Computed values

cubic AuGa3 in #223, at 2.5 GPa | DFT (r2SCAN) | length of lattice vector a: 5.152 angstrom | theoretical density: 9.862 g/cc | mean nearest-neighbour distance: 2.652 angstrom | shortest Au nearest-neighbour distance: 2.880 angstrom | d_max from Au to its first coordination shell: 2.880 angstrom | change in cell volume: -3.142 %
orthorhombic BaSrF2Cl2 in #74 | HSE06@PBE | theoretical VBM–CBM gap: 7.1 eV
monoclinic Cd4Hg4S7Se in #6, -0.5% biaxial strain in the (001) plane | DFT (PBEsol) | E_strained − E_unstrained: 0.310 meV per atom | average in-plane stress (tensile positive): -0.366 GPa
ZnSnO3 in Pnma | PBE+D3 (remark: doubtful: it includes the strain energy of another functional's geometry) | relative total energy (P2/c phase taken as zero): -103.2 meV per atom
rhombohedral Ge2S3Te in #166 | DFT (PBEsol) | theoretical density: 4.817 g/cc | mean nearest-neighbour distance: 2.481 angstrom | length of lattice vector a: 7.319 angstrom | c: 16.45 angstrom | avg. NN distance at the Ge site (6 neighbors): 2.520 angstrom
CuPt-ordered In2PAs in #160 | PW91 (remark: without LO-TO splitting) | highest Γ-point phonon frequency: 292 cm-1
ilmenite LiNbO3 | PET-OMAD-S (machine-learned potential) | mean atomic volume: 11 Å³/atom [observed: volume = 11.26 Å³/atom (diffraction)]
rhombohedral Pb8S6SeTe in #166, -1.5% uniaxial strain along [0001] | DFT (PBE) | reciprocal of the direction-averaged inverse hole effective mass: 0.144 mₑ | E_strained − E_unstrained: 1.002 meV per atom | uniaxial stress (+ tensile, − compressive): -0.726 GPa
cubic Na2TaNbO6 in #225 | HSE06@PBE | theoretical VBM–CBM gap: 3.7 eV
TiMoCSn in Pmm2 | DFT (PBEsol) | electronic density of states near the Fermi level (within about 0.2 eV): 1.092 states/eV per atom | ⟨vF⟩: 2.275 10⁵ m/s
trigonal Au2CuIn in #156 | DFT (PBEsol) | electronic density of states near the Fermi level (within about 0.2 eV): 0.273 states/eV per atom | ⟨vF⟩: 8.720 10⁵ m/s | ħω_p (directional average): 6.526 eV | Drude plasma frequency for light polarized in the basal plane: 6.459 eV | c-axis Drude plasma frequency: 6.657 eV | direction-averaged ρλ: 12.52 10⁻¹⁶ Ω m²
Ta2Se5 in Cmmm | MS2 | electronic density of states near the Fermi level (within about 0.2 eV): 0.591 states/eV per atom